First-principles data

CsCl-type CoSi in Pm-3m
functional: PBEsol
density of electronic states g(E) within roughly 0.2 eV on either side of the Fermi level: 0.901 states/eV per atom
⟨vF⟩: 2.449 10⁵ m/s
spin polarization near the Fermi level: -54.28 %
highest spin magnetic moment among all atomic sites: 0.473 Bohr magnetons

Rh5Ag3 in Pmm2, orthorhombic
functional: MACE-MPA-0 (machine-learned potential)
remark: without LO-TO splitting
highest-frequency Γ mode without LO–TO splitting: 192 cm^-1

SrAuGe3 in I4mm
functional: HSE06
mean atomic volume: 21.7 Å^3/atom

Li3In2 in R-3m, rhombohedral, -1% isotropic strain within the (0001) plane
functional: r2SCAN
density of electronic states g(E) within roughly 0.2 eV on either side of the Fermi level: 0.194 states/eV per atom
energy relative to the unstrained structure: 1.711 meV atom⁻¹
average in-plane stress (tensile positive): -1.098 GPa

C6H5FN2 in P-1, triclinic, at a pressure of 4 GPa
functional: EV93
remark: doubtful
hole effective mass (harmonic mean over directions): 4.855 m_0

RhCu3Al3 in R3m, rhombohedral
functional: MACE-MPA-0 (machine-learned potential)
stiffness matrix element C44: 48.50 GPa
Poisson's ratio (Voigt–Reuss–Hill average): 0.320
polycrystalline longitudinal elastic wave velocity vl: 5.303 km/s
transverse acoustic velocity vT in polycrystalline form: 2.728 km/s
Debye characteristic temperature from elastic data: 379.2 K

ScAlO3 in P21/m, monoclinic
functional: HSE06
unit-cell edge length a: 5.155 angstrom
b: 3.234 angstrom
lattice parameter c: 7.428 angstrom
ρ: 3.371 g/cc
mean nearest-neighbor separation: 1.846 angstrom
lattice angle β of the conventional cell: 107.4 °
measured: ScAlO3 (perovskite, Pnma): density = 4.28 g/cm³

VFe5 in Cmmm, orthorhombic
functional: PET-OMat-S (machine-learned potential)
Hill shear modulus: 84.68 GPa
Young's modulus E in the Hill approximation: 215.9 GPa
Poisson's ratio (Voigt–Reuss–Hill average): 0.275
polycrystalline longitudinal elastic wave velocity vl: 5.901 km/s
transverse acoustic velocity vT in polycrystalline form: 3.288 km/s
Debye characteristic temperature from elastic data: 480.6 K

La2CuSn6 in Amm2, orthorhombic, (001) biaxial strain, ε∥ = +3%, ε⊥ = 0
functional: r2SCAN
mean nearest-neighbor separation: 2.886 angstrom
smallest first-neighbour distance of copper: 2.538 angstrom
d_max from Cu to its first coordination shell: 2.669 angstrom

YNiMn in Pmma, orthorhombic
functional: HISS
density of electronic states g(E) within roughly 0.2 eV on either side of the Fermi level: 0.427 states/eV per atom

FeIrN4 in P21212
functional: PET-OMat-S (machine-learned potential)
lowest zone-center optical phonon frequency (negative if imaginary): 169.0 cm^-1

MgPtAu6 in I4/mmm
functional: HSE06
remark: doubtful: it includes the strain energy of another functional's geometry
formation energy: -0.25 eV/atom

Pb2SnNb3O9 in Cmmm
functional: r2SCAN-L
density of electronic states g(E) within roughly 0.4 eV on either side of the Fermi level: 0.380 states/eV per atom

Fe4N3 in I4/mmm, tetragonal, ISPIN = 1
functional: r2SCAN
density of electronic states g(E) within roughly 0.4 eV on either side of the Fermi level: 1.482 states/eV per atom

Ni3Ag2Al in C2/m
functional: PET-OMat-S (machine-learned potential)
remark: doubtful: the cell is unstable against strain in DFT
K0: 143 GPa

Sc8BiSbTe6 in Fmm2, -2% uniaxial strain along [010]
functional: PBEsol
density of electronic states g(E) within roughly 0.4 eV on either side of the Fermi level: 0.626 states/eV per atom
energy relative to the unstrained structure: 1.681 meV atom⁻¹
axial stress under uniaxial loading (tensile positive): -1.248 GPa

Ta4Ir5P5 in I-4, tetragonal
functional: r2SCAN
theoretical minimum direct band gap: 1.189 eV

Mg2ScN in R-3m
functional: r2SCAN
stiffness matrix element C44: 14.71 GPa
Poisson's ratio (Voigt–Reuss–Hill average): 0.321
polycrystalline longitudinal elastic wave velocity vl: 6.189 km/s
transverse acoustic velocity vT in polycrystalline form: 3.180 km/s
Debye characteristic temperature from elastic data: 407.8 K

Mg2SbAs3 in Cmc21, orthorhombic
functional: M08-HX
theoretical Eg: 3.09 eV

Ni5Sn in Cmmm, orthorhombic
functional: PET-OMat-S (machine-learned potential)
K0: 176 GPa

Sr5Ga5Sn in P-6m2, hexagonal
functional: r2SCAN
mean atomic volume: 27.6 Å^3/atom

YAu3B2 in P6/mmm, hexagonal
functional: PBEsol
theoretical Eg: 0.00 eV

Cu2HgTiS4 in I-42m, tetragonal, +2.25% [100] uniaxial strain
functional: WC
theoretical Eg: 0.41 eV

TiAg in P4/mmm, tetragonal
functional: rev-vdW-DF2
formation energy: 0.07 eV/atom
measured: TiAg (P4/nmm): formation enthalpy = -3.199 kJ/mol, or -0.01658 eV/atom (powder, direct synthesis calorimetry)